When Co3C in Pnma, #62 is calculated with GGA-PBEsol, the calculated band gap is 0.00 eV.
When Hg5Se2Te3 in R3m is calculated with r²SCAN, the calculated band gap is 0.00 eV.
We ran r2SCAN0 on Y2InGaO6 in P-6m2, #187 and found that its calculated band gap is 5.00 eV.
We ran r²SCAN on BaSrHfTiO6 in F-43m, #216 and found that its calculated band gap is 2.95 eV.
When ordered WS1.5Se0.5 in P3m1, #156 (at 4.5 GPa) is calculated with GFN1-xTB (tight binding), the calculated band gap is 1.37 eV.
We ran HSE on a two-dimensional structure of Bi3Sb3Se2STe6 (+4.5% uniaxial strain in its plane, at right angles to a shortest lattice vector) and found that its calculated band gap is 1.14 eV.
Measurements on Cd2ZnSe3 (alloy, P63mc) find a band gap of 1.99 eV (295 K, photoluminescence). We ran LDA on Cd2ZnSe3 in P3m1, #156 and found that its calculated band gap is 0.30 eV.
We ran LDA on VCr2N3 in P-6m2, #187 and found that its calculated band gap is 0.00 eV.